| Compound | Symmetry | System | Theory | Remark | Result | experimental value |
|---|---|---|---|---|---|---|
| tetragonal CaZn11 | #141 | aluminum-for-zinc substitution (Al_{Zn}) (site 3 of 3), 1 of 22 replaced | HSE06 hybrid DFT | - | average DOS within approximately ±0.4 eV of the Fermi level 0.183 states/eV per atom | - |
| orthorhombic RbKZnGe | #38 | neutral missing germanium atom (v_{Ge}) (site 1 of 2), 32-atom supercell, referenced to the pure elements | r2SCAN+rVV10 | - | formation energy E_f 2.26 eV | - |
| rhombohedral Ca2Pt3Sn | #166 | palladium-for-platinum substitution (Pd_{Pt}), 1 of 12 replaced | GGA-PBEsol | - | ΔE_sub 0.21 eV | - |
| monoclinic Al2Ge2O7 | #14 | - | MACE-MPA-0 (machine-learned potential) | - | cell volume per atom 11.8 Å³/atom | Al2Ge2O7 (C2/c): volume 11.39 Å³/atom (diffraction) |
| MgCd5S6 | R3 | neutral S vacancy (site 3 of 4), 24-atom cell, from the pure elements | GGA-PBEsol | - | formation energy E_f 2.77 eV | - |
| monoclinic AsSeCl | #12 | - | r2SCAN-L | - | calculated largest energy gap near the Fermi level 1.101 eV; calculated electronic gap between occupied and empty levels 1.101 eV | - |
| Sc4TeSe | Cmcm | - | r2SCAN meta-GGA | - | average distance between Se and its 9 nearest neighbours 2.919 angstrom | - |
| RbNaO | P4/nmm | (100) surface, 6.1 Å film | HSE06 hybrid DFT | - | calculated VBM–CBM gap 1.78 eV | - |
| (11-20) rhombohedral SnGe3Se3Te surface | #160 | d_slab = 6.1 Å | HISS+SOC | - | calculated smallest direct gap 1.423 eV | - |
| tetragonal LaPd6Bi | #123 | neutral missing palladium atom (v_{Pd}) (next to 4 La and 8 Pd), 32 atoms/cell | optB88-vdW | - | average DOS within approximately ±0.4 eV of the Fermi level 0.396 states/eV per atom | - |
| monoclinic Ba4Mo2S5O3 | #12 | - | SOGGA | doubtful: it includes the strain energy of another functional's geometry | mixing energy relative to Ba2MoO4 and Ba2MoS4 in the I4/mmm structure 14.85 meV/atom | - |
| Mo2S3Se | Pmc21 | sheet, 4 layers | HSE06+D3 | - | cleavage energy 0.41 J m-2 | - |
| (100) orthorhombic Ag4Cu surface | #63 | d_slab = 4.0 Å | HSE06 hybrid DFT | doubtful: it includes the strain energy of another functional's geometry | surface energy 0.93 J m-2 | - |
| triclinic Cs3YF6 | #2 | selenium-for-fluorine substitution (Se_{F}) (site 1 of 3), 1 of 18 replaced | HSE06 hybrid DFT | - | ΔE_sub 5.06 eV | - |
| monoclinic MgPb4Se5 | #12 | - | HSEsol | - | CBM effective mass 0.20 m0 | - |
| TiTaMo2 | P4mm | (110) surface, 8.9 Å film | HISS | - | work function φ 4.73 eV | - |
| CaMg2PBi | P3m1 | (11-20) surface, 4.5 Å film | r2SCAN+D4 | - | electron affinity (EA) 2.91 eV | - |
| Cu3SbTe4 | I-42m | - | DFT-LDA | doubtful: it includes the strain energy of another functional's geometry | formation energy 0.00 eV/atom | - |
| (11-20) rhombohedral V6Mo surface | #148 | d_slab = 11.1 Å | vdW-DF-cx | - | average DOS within approximately ±0.2 eV of the Fermi level 1.515 states/eV per atom | - |
| (010) monoclinic Mg2La3In4 surface | #12 | d_slab = 9.9 Å | SG4 | - | average DOS within approximately ±0.2 eV of the Fermi level 0.829 states/eV per atom | - |
| (110) tetragonal La5As4S surface | #139 | d_slab = 6.1 Å | GGA-PBEsol | - | average DOS within approximately ±0.2 eV of the Fermi level 0.325 states/eV per atom | - |
| orthorhombic V2Rh3 | #71 | - | PET-MAD-S 1.6 (machine-learned potential) | - | formation energy -0.38 eV/atom | - |
| cubic In3Sn | #221 | - | GGA-PBEsol | doubtful | average DOS within approximately ±0.2 eV of the Fermi level 0.391 states/eV per atom; Fermi-surface average of vF 11.65 10⁵ m/s | - |
| (110) tetragonal WRu2Al surface | #123 | d_slab = 4.2 Å | r2SCAN meta-GGA | - | calculated VBM–CBM gap 0.00 eV | - |
| ScZr7 | Immm | (100) surface, 7.8 Å film | N12 | - | work function φ 2.95 eV | - |
| tetragonal Ca3PBrCl2 | #123 | - | GGA-PBEsol | - | relative permittivity εr (electronic contribution, averaged over directions) 4.844; orientationally averaged refractive index in the long-wavelength limit 2.201 | - |
| tetragonal Sn4PSe3 | #139 | - | GGA-PBEsol | - | formation energy -0.32 eV/atom | - |
| Co3Pd5Ni2 | P3m1 | - | MACE-MPA-0 (machine-learned potential) | - | C44 52.26 GPa; ν_VRH 0.329 | - |
| orthorhombic Ag2Cu2O3 | #70 | - | GGA-PBEsol | - | lattice parameter a 8.308 angstrom; b 8.310 angstrom; lattice parameter c 10.55 angstrom | - |
| stannite Cu2HgSiTe4 | - | zinc-for-mercury substitution (Zn_{Hg}), 1 of 5 replaced | GGA-PBEsol | - | ΔE_sub -0.40 eV | - |
| (010) monoclinic ScOF surface | - | d_slab = 5.1 Å | HSE06 hybrid DFT | - | ionization potential 4.71 eV | - |
| monoclinic TiAu9 | #12 | cadmium-for-gold substitution (Cd_{Au}) (site 2 of 5), 1 of 27 replaced | GGA-PBEsol | - | ΔE_sub -0.43 eV | - |